{"formula": "TaRu intermetallic", "sg": "C2/c", "xc": "GGA-PBEsol", "calculated bandgap [eV]": 0.00}
{"formula": "Sc₃IrO (scandium iridium oxide)", "sg": "R-3c", "case": "(10-10)-oriented surface, 7.0 Å thick film", "xc": "r²SCAN", "work function φ [eV]": 3.14}
{"formula": "Hf₅GaSb₃ (hafnium gallium antimonide)", "sg": "P6₃/mcm", "xc": "r²SCAN", "N(E) within ~0.4 eV of EF [states/eV per atom]": 0.376}
{"formula": "WN₂ (tungsten nitride)", "sg": "P6₄22", "xc": "HSE", "calculated bandgap [eV]": 1.61}
{"formula": "Sr₃MgAg₈ intermetallic", "sg": "Cm", "case": "neutral silver vacancy (site 2 of 4), 36-atom cell, chemical potentials of the pure elements", "xc": "r²SCAN", "energy of formation [eV]": 0.85}
{"formula": "Pt₅SSe₉", "sg": "P3m1", "case": "neutral selenium vacancy (site 7 of 9), 45-atom cell, chemical potentials of the pure elements", "xc": "PET-MAD-S 1.6 (machine-learned potential)", "remark": "doubtful: it includes the strain energy of another functional's geometry", "energy of formation [eV]": 2.00}
{"formula": "Mg₃MoN₃ (magnesium molybdenum nitride)", "sg": "Cmcm", "case": "(001)-oriented surface, 4.4 Å thick film", "xc": "HSE", "remark": "doubtful: it includes the strain energy of another functional's geometry", "surface energy per unit area [J m-2]": 0.93}
{"formula": "Fr₂SnI₄ (francium tin iodide)", "sg": "I4/mmm", "case": "(100)-oriented surface, 12.3 Å thick film", "xc": "SCAN+rVV10", "VBM depth below vacuum [eV]": 4.80}
{"formula": "hexagonal LiO", "sg": "P63/mmc", "case": "Fe substituting for Li (site 1 of 2), 1 in 36", "xc": "r²SCAN+rVV10", "calculated widest band gap in the vicinity of the Fermi level [eV]": 0.925, "calculated gap between the highest occupied and lowest unoccupied levels [eV]": 0.000, "expt.": "undoped LiO (P63/mmc): optical gap = 3.0 eV (powder, 295 K, UV/Vis diffuse reflectance)"}
{"formula": "Sr2Pd4P3Sb", "sg": "P-4m2", "case": "neutral Pd vacancy (site 3 of 3), 30-atom cell", "xc": "HSE", "N(E) within ~0.4 eV of EF [states/eV per atom]": 0.381}
{"formula": "SnGeSeTe", "sg": "Cc", "xc": "GGA-PBEsol", "shear modulus (VRH average) [GPa]": 23.26, "Hill-averaged Young's modulus [GPa]": 58.57, "ν (Hill average)": 0.259, "longitudinal wave speed cL in a polycrystal [km/s]": 3.420, "speed of sound (shear waves, polycrystal) [km/s]": 1.951, "Debye temperature from elastic wave velocities [K]": 215.1}
{"formula": "PtTe₂ (platinum telluride)", "sg": "P-3m1", "case": "iron substitutional on platinum, 1 out of 9", "xc": "GGA-PBEsol", "N(E) within ~0.4 eV of EF [states/eV per atom]": 0.390}
{"formula": "RbLiCrO₄ (rubidium lithium chromium oxide)", "sg": "P6₃", "case": "platinum substitutional on lithium, 1 out of 6", "xc": "r²SCAN+rVV10", "ΔE_sub [eV]": 5.12}
{"formula": "TaSn₂ intermetallic", "sg": "P6₂22", "case": "(0001)-oriented surface, 7.4 Å thick film", "xc": "HSE", "remark": "doubtful: it includes the strain energy of another functional's geometry", "surface energy per unit area [J m-2]": 1.46}
{"formula": "Pd5AuIn4", "sg": "P4/mmm", "case": "Cu substituting for Au, 1 in 4", "xc": "GGA-PBEsol", "ΔE_sub [eV]": 0.18}
{"formula": "PbMgSnSe3", "sg": "C2", "xc": "PET-MAD-S 1.6 (machine-learned potential)", "cell volume per atom [Å³/atom]": 26.0}
{"formula": "HfRh2Ga", "sg": "P4/mmm", "case": "neutral N interstitial, 32-atom cell, from the pure elements", "xc": "PET-OMat-S (machine-learned potential)", "energy of formation [eV]": 0.47}
{"formula": "MgPtCuIn", "sg": "F-43m", "case": "(110) surface, 9.0 Å film", "xc": "r²SCAN", "surface energy per unit area [J m-2]": 0.94}
{"formula": "Mg₆In₂Ga intermetallic", "sg": "P-62m", "case": "neutral gallium self-interstitial, 27 atoms per supercell", "xc": "optPBE-vdW", "N(E) within ~0.4 eV of EF [states/eV per atom]": 0.338}
{"formula": "Hf₄TiN₅ (hafnium titanium nitride)", "sg": "I4/m", "case": "(110)-oriented surface, 14.9 Å thick film", "xc": "SevenNet-l3i5 (machine-learned potential)", "surface energy per unit area [J m-2]": 1.95}
{"formula": "Ca₂AuAg intermetallic", "sg": "Fm-3m", "case": "neutral silver vacancy, 32 atoms per supercell", "xc": "HSE", "N(E) within ~0.4 eV of EF [states/eV per atom]": 0.543}
{"formula": "Al₇N₄P₃", "sg": "Cm", "case": "oxygen substitutional on phosphorus (site 3 of 3), 1 out of 6", "xc": "r²SCAN+D4", "ΔE_sub [eV]": -3.35}
{"formula": "In₃GaP₄ (indium gallium phosphide)", "sg": "I-42m", "case": "(100)-oriented surface, 8.7 Å thick film", "xc": "HSE", "VBM depth below vacuum [eV]": 5.67}
{"formula": "Ni₂GaS₃ (nickel gallium sulfide)", "sg": "Cc", "xc": "PBEsol+DMFT", "largest long-lived d-shell local moment in the paramagnetic state [μ_B]": 0.356, "largest instantaneous d-shell magnetic moment [μ_B]": 1.089, "effective mass enhancement": 1.872}
{"formula": "MgGa₅ intermetallic", "sg": "R32", "case": "neutral magnesium vacancy, 24 atoms per supercell", "xc": "HSE", "N(E) within ~0.4 eV of EF [states/eV per atom]": 0.327}
{"formula": "Ba₂Cu₃BiO₆ (barium copper bismuth oxide)", "sg": "P4/mmm", "case": "(101)-oriented surface, 3.7 Å thick film", "xc": "r²SCAN+rVV10", "calculated bandgap [eV]": 0.00}
{"formula": "TlSe-type KInS2", "sg": "I4/mcm", "xc": "HSE", "calculated direct gap Eg,dir [eV]": 3.280, "directional harmonic mean hole mass ⟨1/mh*⟩⁻¹ [mₑ]": 1.003}
{"formula": "PdNi7", "sg": "R-3m", "xc": "EAM (force field)", "shear modulus (VRH average) [GPa]": 72.09, "Hill-averaged Young's modulus [GPa]": 189.7, "C11 [GPa]": 294.7, "C12 [GPa]": 124.1, "C13 [GPa]": 100.5, "C33 [GPa]": 301.6}
{"formula": "TiVZn4", "sg": "P4/mmm", "xc": "MACE-MPA-0 (machine-learned potential)", "remark": "without LO-TO splitting", "highest optical phonon frequency at Γ [cm-1]": 218}
{"formula": "Ta₂NbB₆ (tantalum niobium boride)", "sg": "P-31m", "case": "neutral boron vacancy, 27 atoms per supercell", "xc": "LDA", "N(E) within ~0.4 eV of EF [states/eV per atom]": 0.270}
{"formula": "InAl₂P₃ (indium aluminum phosphide)", "sg": "R3", "case": "neutral phosphorus vacancy (site 1 of 4), 48 atoms per supercell", "xc": "vdW-DF2", "total magnetization of the cell [μ_B]": 0.996, "maximum local spin moment [μ_B]": 0.055}
{"formula": "ScOBr", "case": "sheet", "xc": "N12", "calculated widest band gap in the vicinity of the Fermi level [eV]": 3.050, "calculated gap between the highest occupied and lowest unoccupied levels [eV]": 3.050}